1. Co₂RhRu [P4/mmm], (110) face, thickness t = 7.4 Å: GGA-PBE E_surf 2.5 J/m2
2. Ag3AsS3 [R3c], neutral S vacancy, 28-atom cell: GGA-PBEsol computed largest spacing between adjacent energy levels near the Fermi level 0.786 eV, computed HOMO-LUMO gap 0.786 eV [measured: undoped Ag3AsS3 (R3c): optical gap 2.01 eV (with the transitions taken as indirect, at an unstated temperature, from a Tauc plot)]
3. ordered Cs₀.₂₅K₀.₇₅Cl [C2/m], barium-for-cesium substitution, 1 of 4 replaced: GGA-PBE a-axis length 15.39 Å, b lattice parameter 4.659 Å, lattice constant c 8.075 Å, mean distance between the dopant and its 6 nearest neighbours 3.118 Å, volumetric strain based on volume per atom 1.252 %
4. TiNi₂MnO₆ [R3], cobalt-for-nickel substitution (site 1 of 2), 1 of 8 replaced: GGA-PBE (remark: doubtful: it includes the strain energy of another functional's geometry) substitution energy 0.1 eV